Hg₃SeTe₂ [P3m1] was studied in MACE-MPA-0 (machine-learned potential), where its G_H equals 14.10 GPa, its Young's modulus E in the Hill approximation equals 37.61 GPa, its c11 equals 61.37 GPa, its c12 equals 28.42 GPa, its c13 equals 23.33 GPa and its c33 equals 66.00 GPa. TiWN₂ (titanium tungsten nitride) [Pmm2] was studied in DFT (r2SCAN), where its atomic volume equals 9.9 A^3/atom. Within CHGNet 0.3.0+D3(BJ) (machine-learned potential), 4H-tin disulfide is found to have an atomic volume of 22.5 A^3/atom. Within PET-OMat-S (machine-learned potential), VNbO₄ (vanadium niobium oxide) [Cmmm] (ε_biax = +0.5% in the (100) plane) is found to have a strain energy of 0.910 meV per atom and a direction-averaged in-plane stress σ_ip (positive for tension) of 2.388 GPa. Within DFT (PBE), a sheet of GaS (+6% uniaxial strain in its plane, at right angles to a shortest lattice vector) is found to have a lowest zone-centre optic mode frequency (negative when imaginary) of 65.87 1/cm. Ba₂TiSnO₆ (barium titanium tin oxide) [P4/mmm] ((001) plane strained biaxially by -3%, remaining dimensions unchanged) was studied in DFT (PBE), where its direction-averaged in-plane stress σ_ip (positive for tension) equals -12.92 GPa. Within DFT (PBEsol), potassium tetrafluoroiodate [I4/mcm] is found to have a formation energy per atom of -2.03 eV per atom. intermetallic W₆NiZn [Pm3̄] was studied in PET-OMat-S (machine-learned potential), where its bulk modulus B_0 equals 252 GPa. Within DFT-LDA, Sn₄SeTe₇ [Pm] is found to have an average DOS within approximately ±0.4 eV of the Fermi level of 0.456 states/eV per atom. Within DFT (PBEsol), TiNbRu2 [P4/mmm] is found to have a D_calc of 9.659 g/cc, an average nearest-neighbor distance of 2.651 Å, an a-axis length of 3.057 Å, a c of 6.310 Å and an average Nb-site bond length (14 nearest neighbors) of 2.883 Å. A 2D form of Al₄N₃Cl₃ (in the unit cell of Ga₄N₃Cl₃) was studied in DFT (PBE), where its electron band mass equals 0.41 m_e. In₂BSb₃ [P3̄m1] was studied in DFT (r2SCAN), where its a-axis length equals 3.465 Å, its c equals 14.00 Å, its D_calc equals 6.910 g/cc, its average nearest-neighbor distance equals 2.897 Å, its distance from indium to the closest atom in its first coordination shell equals 3.351 Å and its distance from indium to the furthest atom in its first coordination sphere equals 3.532 Å. K₂PtH₄ (potassium platinum hydride) [I4/mmm] ([100] axis strained uniaxially by -1.6%) was studied in DFT (PBE), where its theoretical E_g equals 2.61 eV. Within WC, Ba₂ZrSnO₆ (barium zirconium tin oxide) [P4/mmm] (in the unit cell of Ba₂TiSnO₆) is found to have a theoretical smallest valence-to-conduction band gap at the same k-point of 4.221 eV. Experiment gives unstrained BaZr0.5Sn0.5O3 (alloy, Pm-3m) a band gap of 4.2 eV (UV-vis diffuse reflectance at room temperature). LaRh3B [Pm-3m] was studied in DFT (PBEsol), where its atomic volume equals 15.1 A^3/atom. Experimentally, it has a volume of 15.27 Å³/atom (diffraction). Within DFT (PBEsol), Fe₂OS [R3̄m] (remark: not the ground state) is found to have a net magnetization of 1.59 μB per atom. PbAl₂TiO₆ (lead aluminum titanium oxide) [P4/mmm] was studied in mBJ (remark: doubtful), where its direction-averaged hole mass m_h (harmonic mean) equals 2.902 m_e. Y3Sc2AlN6 [P3m1] was studied in PET-OMAD-S (machine-learned potential), where its atomic volume equals 12.2 A^3/atom. Si₆CGe₅ [P3m1] was studied in DFT (PBEsol), where its average DOS within approximately ±0.4 eV of the Fermi level equals 0.089 states/eV per atom. Within hybrid DFT (HSE06), Sn₄Ge₂SeTe₅ [P3m1] (ε_biax = +3% in the (0001) plane) is found to have a theoretical smallest valence-to-conduction band gap at the same k-point of 0.599 eV. A sheet of Mo3WS8 (+1.6% biaxial strain in its plane) was studied in GFN1-xTB (tight binding), where its strain energy equals 5.519 meV per atom and its average in-plane stress (tensile positive) equals 1.742 N/m. Within DFT (PBEsol), Sr₂ZrTiO₆ (strontium zirconium titanium oxide) [Amm2] is found to have an a-axis length of 7.941 Å, a cell length b of 5.730 Å, a c of 5.791 Å, a D_calc of 5.171 g/cc and an average nearest-neighbor distance of 2.063 Å. Within DFT (PBE), intermetallic NbHfGa₆ [C2/m] is found to have a formation energy per atom of -0.36 eV per atom. A 2D form of InGaS₂ (indium gallium sulfide) was studied in WC (remark: doubtful), where its conduction band minimum below the vacuum level equals 4.68 eV.